Simulation summary

We ran DFT (PBEsol) on ordered GaP0.5As0.5 (space group Cmm2) (uniaxial strain ε = -2% along [100]) and found that its volume is 21.1 Å³ per atom.
We ran DFT (PBEsol) on Ba3SiS (space group P3m1) (under 2 GPa) (remark: doubtful) and found that its volume is 33.3 Å³ per atom.
Experimentally, YN (Fm-3m) has a volume of 14.65 Å³/atom (diffraction). We ran DFT (r2SCAN) on rock-salt YN (space group Fm-3m) and found that its volume is 14.7 Å³ per atom.
We ran DFT (r2SCAN) on Ge3Sb2S3Te3 (space group Cm) (-1.5% biaxial strain in the (100) plane) and found that its volume is 27.9 Å³ per atom.
We ran DFT (PBE) on SnGeSiSe6 (space group P2) and found that its volume is 37.5 Å³ per atom.
Measurements on Ca2NH (Fd-3m) find a volume of 16.28 Å³/atom (293 K, diffraction). When Ca2NH (space group P-3m1) is calculated with LAK, the volume is 16.5 Å³ per atom.
When BaYAgCuO5 (space group P4mm) (under biaxial strain of +1% in the (001) plane) is calculated with PET-OMat-S (machine-learned potential), the volume is 14.1 Å³ per atom.
When WCr2Si6 (space group C222) (under biaxial strain of +2% in the (001) plane) is calculated with MACE-MPA-0+D3(BJ) (machine-learned potential), the volume is 12.5 Å³ per atom.
When MgZn2O3 (space group Cm) (under biaxial strain of -1.6% in the (001) plane) is calculated with DFT (LDA), the volume is 11.3 Å³ per atom.
When WMo2N3 (space group C2/m) is calculated with DFT (PBE), the volume is 10.1 Å³ per atom.
Experimentally, unstrained Sc2Si2O7 (C2/m) has a volume of 11.47 Å³/atom (diffraction). We ran rigid-ion Morse (force field) on thortveitite (scandium disilicate) (space group C2/m) (under biaxial strain of +1% in the (001) plane) and found that its volume is 11.8 Å³ per atom.
We ran DFT (LDA) on InBN2 (space group P-62m) and found that its volume is 11.8 Å³ per atom.